Simulation summary

formula	space group	system	theory	result	measured
TiZrBa2O6	P4mm, no. 99	-	HSE06	calculated bandgap energy 3.89 eV	TiZrBa2O6 (alloy, Pm-3m): band gap 3.3 eV (diffuse reflectance)
CsTlClBr	P4mm	-	PBE	ΔH_f -1.48 eV atom⁻¹	-
Sn2Au3Ni3	Amm2, no. 38	-	r2SCAN+rVV10	near-Fermi-level density of states (DOS, window half-width ≈ 0.2 eV) 0.562 states/eV per atom	-
tellurium diiodide	P4_2/mnm, no. 136	-	r2SCAN+D4	volume per atom 49.8 Å³ per atom	-
V17Lu2C3	R-3m, no. 166	-	PBE	largest on-site spin moment 0.000 Bohr magnetons	-
Ni4CaSrAs4	C2/m, no. 12	+2% uniaxial strain along [100]	PBEsol	maximum first-shell bond length around arsenic 2.731 Å; mean transverse strain ε_trans -0.472 %	-
BST50	P4/mmm, no. 123	-1.2% biaxial strain in the (100) plane	rigid-ion Morse (force field)	volume per atom 12.3 Å³ per atom	-
Ge5Si9	R3m, no. 160	+1.5% uniaxial strain along [0001]	PBEsol	hole eff. mass (directional harmonic avg.) 0.143 m_e	-